compound  symmetry  case  method  remark  result  experiment
Hg2SnGeP4  I-4, #82  on the lattice of Hg2SnGeAs4  DFT-HSE06  -  calculated E_gap 0.00 eV  -
PbCaF4  P4/mmm  -  DFT (LDA)  -  formation energy -3.33 eV/atom  -
Cu2ScAlSe4  I-42m  +1% biaxial strain in the (001) plane  DFT-PBEsol  doubtful  average high-frequency dielectric constant 8.782; polarization-averaged long-wavelength refractive index 2.963  -
MgSnN2  I-42d  -  mTASK  -  calculated min. direct gap 2.250 eV  MgSnN2 (alloy, Fm-3m): band gap 2.3 eV
BeMgCd2Te4  P-42m, #111  -  DD-RSH-CAM  -  calculated E_gap 2.58 eV  -
TaSnSi2CGe3  Cm, #8  -  DFT-PBEsol  -  calculated E_gap 0.00 eV  -
YScAg2  P4/mmm, #123  on the lattice of YScCu2  DFT (LDA)  -  DOS near E_F (about ±0.2 eV) 0.831 states/eV per atom; average v_F 3.980 10⁵ m/s  -
Mo2AuC  R-3m  -  PBEsol+DMFT  -  maximum dynamically screened moment of a d shell in the paramagnetic state 0.091 μB; largest equal-time local magnetic moment of any d shell 1.760 μB; quasiparticle mass renormalisation 1.105  -
black P  -  +3% shear strain between [100] and [001]  r2SCAN+D3(BJ)  -  lowest zone-center optical phonon frequency (negative if imaginary) 133.8 cm-1  -
BeCdSi2As4  I-4, #82  -  mBJ  -  direction-averaged hole mass m_h (harmonic mean) 0.274 mₑ  -
BeCd3Se4  I-42m, #121  -  N12  doubtful  average high-frequency dielectric constant 7.172; polarization-averaged long-wavelength refractive index 2.678  -
AgCNS  R3m  -  DFT-HSE06  -  calculated min. direct gap 3.803 eV  -
Sc2N  R-3m  -  PET-OMat-S (machine-learned potential)  -  formation energy -1.30 eV/atom  -
K2Sr2AsP  P-4m2, #115  -  DFT-PBEsol  -  formation energy -0.69 eV/atom  -
MnNiPtAl  F-43m, #216  -  DFT-PBEsol  -  calculated E_gap 0.00 eV  -
MgZr3Ti2  P4/mmm, #123  -  PET-OMat-S (machine-learned potential)  -  atomic volume 21.2 Å^3/atom  -
In3GaAs2Sb2  C2/m  -  PET-OMat-S (machine-learned potential)  without LO-TO splitting  ω_max(Γ) 151 cm-1  -
YScV2O8  I-4, #82  -  DFT-PBEsol  -  formation energy -3.02 eV/atom  -
MgPb2Sn2S5  R3m, #160  -  DFT-HSE06  -  atomic volume 24.0 Å^3/atom  -
V5Fe  Cmmm, #65  -  v2-sregTM  -  DOS near E_F (about ±0.2 eV) 1.012 states/eV per atom  -
ZrNi3  Fmmm, #69  -  EAM (force field)  -  highest phonon frequency at q = 0 for the cell used in the calculation 322.3 cm-1  -
SbPO5  P4/nmm  -  DFT-r2SCAN  doubtful  direction-averaged hole mass m_h (harmonic mean) 2.204 mₑ  -
CuNiGe3O8  Cm  -  DFT-PBEsol  doubtful: the gap is so narrow that the bands may be inverted  direction-averaged hole mass m_h (harmonic mean) 3.749 mₑ  -
SrInN  P4/nmm, #129  -  PET-MAD-S 1.6 (machine-learned potential)  without LO-TO splitting  ω_max(Γ) 617 cm-1  -